Calculated properties

compound  space group  method  remark  formation enthalpy [eV/atom]  lab value
NaH2AlCO5  Imma  MACE-MPA-0 (machine-learned potential)  -  -2.01  formation enthalpy = -1964 kJ/mol, or -2.0355 eV/atom (dawsonite, 298.15 K)
PbCdS2  Cm  vdW-DF-cx  -  -0.63  -
PbSi3CGe3  Pmm2  DFT (PBEsol)  -  0.29  -
SnSi3C2Ge2  P3m1  DFT (PBE)  doubtful: it includes the strain energy of another functional's geometry  0.20  -
PtCu2  Immm  DFT (PBE)  -  -0.12  -
ZrTaMoSi6  P2  PET-OMAD-S (machine-learned potential)  -  -0.58  -
AlSn  C2/m  PBE+D3(BJ)  -  0.12  -
InAlPAs  P3m1  DFT (PBEsol)  -  -0.31  -
AgAlPCl  R3m  r²SCAN+D3(BJ)  doubtful: it includes the strain energy of another functional's geometry  -0.51  -
BiSbSeTe2  R3m  PBE+D3(BJ)  -  -0.25  -
InGaTe2  I4/mcm  DFT (PBEsol)  -  -0.26  -
Ti2HfMoC4  P2/m  PET-MAD-S 1.6 (machine-learned potential)  -  -0.81  -
ZrTiO4  P2_1/m  MACE-MPA-0+D3(BJ) (machine-learned potential)  -  -3.34  ZrTiO4 (alloy, Pbcn): formation enthalpy = -2024 kJ/mol (298 K, oxide-melt solution calorimetry)
rhombohedral perovskite BiAlO3  -  DFT (PBEsol)  -  -2.15  -
WMoS4  P2/m  DFT-LDA  -  -0.86  -
ThAu2  P6/mmm  PET-OMat-S (machine-learned potential)  -  -0.74  -
corundum-type Ga2O3  -  DFT-LDA  doubtful: it includes the strain energy of another functional's geometry  -2.20  Ga2O3 (monoclinic, C2/m): formation enthalpy = -1089.1 kJ/mol (298 K)
HfTiIr4  F-43m  DFT (PBEsol)  -  -0.52  -
Ta2W2CN3  P3m1  optB88-vdW  doubtful: it includes the strain energy of another functional's geometry  -0.59  -
WSe3  P6/mmm  DFT (PBEsol)  -  0.20  -
Mg2NF  P-3m1  PET-MAD-S 1.6 (machine-learned potential)  -  -1.77  -
Li2SiO3  Cmc2_1  SevenNet-l3i5 (machine-learned potential)  -  -2.54  formation enthalpy = -1649.5 kJ/mol (single crystal, 298.15 K)
FeNiBr4  C2/m  vdW-DF-cx  doubtful: it includes the strain energy of another functional's geometry  -0.70  -
Sc2Ge2Te5  P-3m1  DFT-LDA  -  -0.68  -
HfPtS2Se2  C2/m  vdW-DF-C09  -  -0.98  -
Sr3Sn2O7  Cmcm  DFT-LDA  doubtful: it includes the strain energy of another functional's geometry  -2.69  -
Hf2TaC3  I4/mmm  PET-OMat-S (machine-learned potential)  -  -0.91  -
ZrWCu6  Pmm2  DFT (PBE)  -  0.11  -
CoCuPt  P6_3/mmc  MACE-MPA-0 (machine-learned potential)  -  0.10  -
Ho9V4B  Cmcm  DFT (PBE)  -  0.16  -
CrVS2Se2  P3m1  r²SCAN+rVV10  -  -0.76  -
SnGeSeTe  P4mm  optB88-vdW  -  -0.30  -